Task: estimate the HSE06@PBE result for monoclinic Hg3 Mg3 S1 Se5 [Cm] (+1.5% biaxial strain in the (001) plane).
Answer: calculated smallest direct gap 1.057 eV

Q: What does HSE06@PBE give for orthorhombic Ba1 Hf2 O6 Sr1 [Cmmm] (+1.5% uniaxial strain along [100], other dimensions held)?
A: The calculated smallest direct gap is 5.552 eV.

Task: estimate the HSEsol result for orthorhombic Au1 Cu1 Hg1 I4 [P222].
Answer: calculated smallest direct gap 1.309 eV

As measured, GaP (P63mc) has a band gap of 2.19 eV (nanostructure, film, 10 K, photoluminescence excitation).
Q: What does GW (G0W0 from PBE) give for wurtzite gallium monophosphide [P6₃mc]?
A: The calculated smallest direct gap is 1.895 eV.

Q: What does GFN1-xTB (tight binding) give for trigonal Mo1 S1 Se3 W1 [P3m1] (-3% uniaxial strain along [0001]) (remark: doubtful: it relaxed to a cell whose proportions differ from the given one's by over 8%)?
A: The calculated smallest direct gap is 0.979 eV.

Task: estimate the HSE03 result for orthorhombic Ge1 O4 Sn1 [Pnc2].
Answer: calculated smallest direct gap 2.986 eV

Q: What does HSE06@PBE give for monoclinic Al1 B2 N3 [Cm]?
A: The calculated smallest direct gap is 4.353 eV.

Task: estimate the PBE0 result for tetragonal Cd1 Te2 Zn1 [P4̄m2].
Answer: calculated smallest direct gap 2.622 eV

Q: What does PBE0@PBE give for orthorhombic Ge1 O6 Si2 [C222]?
A: The calculated smallest direct gap is 7.392 eV.

Q: What does DFT-PBEsol give for InScN2 [P3m1]?
A: The calculated smallest direct gap is 0.568 eV.

Q: What does r2SCAN+rVV10 give for orthorhombic Al1 B1 N2 [Pmma]?
A: The calculated smallest direct gap is 3.057 eV.

Q: What does DFT (r2SCAN) give for Ba3SrO4 [Pm-3m]?
A: The calculated smallest direct gap is 2.509 eV.

Q: What does PBEsol0 give for Al3GaSb4 [P-43m] (on the lattice of Al3GaBi4)?
A: The calculated smallest direct gap is 1.714 eV.

As measured, GaSe (P-6m2) has a smallest direct gap of 2.13 eV (10 K, quoted from Cingolani 1988).
Q: What does PBE+D3(BJ) give for GaSe [P-6m2]?
A: The calculated smallest direct gap is 0.804 eV.

Q: What does DFT (LDA) give for Sc6GaN7 [R-3m] (remark: doubtful: the gap is so narrow that the bands may be crossed or inverted)?
A: The calculated smallest direct gap is 0.984 eV.

Task: estimate the DFT-PBEsol result for a 2D sheet of stannic selenide.
Answer: calculated smallest direct gap 1.109 eV

In the lab, GaN (2H, P63mc) shows a band gap of 3.39 eV (300 K).
Q: What does DFT (r2SCAN) give for rock-salt GaN [Fm-3m]?
A: The calculated smallest direct gap is 3.341 eV.

Task: estimate the PBE0@PBE result for monoclinic zirconium disulphide [P2₁/c] (-1.6% biaxial strain in the (010) plane).
Answer: calculated smallest direct gap 2.518 eV

In the lab, Al0.2In0.8P (P63mc) shows a band gap of 1.8 eV (nanostructure, 300 K, broad cathodoluminescence peak assigned to the shell).
Task: estimate the HSE06@PBE result for In4AlP5 [Imm2] (-2.4% biaxial strain in the (100) plane).
Answer: calculated smallest direct gap 1.638 eV

Experiment gives unstrained HfO2 (monoclinic, P21/c) a smallest direct gap of 5.61 eV (powder, 300 K, diffuse reflectance).
Task: estimate the GW (G0W0 from PBE) result for ferroelectric orthorhombic hafnium(IV) oxide (+2.4% biaxial strain in the (010) plane).
Answer: calculated smallest direct gap 6.146 eV

In experiments on Cd7 Se2 Te5 (alloy, F-43m), the band gap is 1.39 eV (film, 295 K, band-edge).
Q: What does DFT (r2SCAN) give for rhombohedral Cd7 Se2 Te5 [R3m]?
A: The calculated smallest direct gap is 0.717 eV.

Q: What does HSE06@PBE give for tetragonal Ge1 Hf1 O8 Si1 Zr1 [I4̄] (+1.5% uniaxial strain along [100])?
A: The calculated smallest direct gap is 6.199 eV.

Measurements on Ge0.75Sn0.25S (Pnma) find a smallest direct gap of 1.43 eV (nanostructure, diffuse reflectance).
Task: estimate the rev-vdW-DF2 result for monoclinic Ge3 S4 Sn1 [Pm].
Answer: calculated smallest direct gap 1.193 eV

Q: What does DFT-PBE give for rhombohedral Al1 Ga1 In1 O6 Sc1 [R3]?
A: The calculated smallest direct gap is 3.209 eV.

Task: estimate the DFT-PBEsol result for rhombohedral Al2 P1 Sb1 [R3m] (at 2 GPa).
Answer: calculated smallest direct gap 0.408 eV

Task: estimate the HSE06@PBE result for monoclinic Al2 Nb1 O8 Ta1 [Cm] (+0.75% biaxial strain in the (001) plane).
Answer: calculated smallest direct gap 5.827 eV

Task: estimate the r2SCAN+rVV10 result for monoclinic S3 Se1 Sn2 [Pm].
Answer: calculated smallest direct gap 1.457 eV

Task: estimate the DFT-PBEsol result for rhombohedral H2 Mo1 O6 Sn1 [R3̄].
Answer: calculated smallest direct gap 1.846 eV

Q: What does hybrid DFT (HSE06) give for orthorhombic Hf1 O4 Sn1 [Cmmm] (+2% biaxial strain in the (001) plane)?
A: The calculated smallest direct gap is 3.665 eV.

Task: estimate the GFN1-xTB (tight binding) result for monoclinic Ge1 N4 Si2 [Pm] (-0.5% biaxial strain in the (100) plane).
Answer: calculated smallest direct gap 4.207 eV

Task: estimate the HSE06@PBE result for rhombohedral Al1 In1 S3 [R3̄c].
Answer: calculated smallest direct gap 2.294 eV

Q: What does hybrid DFT (HSE06) give for GeTiO4 [Cmmm]?
A: The calculated smallest direct gap is 2.825 eV.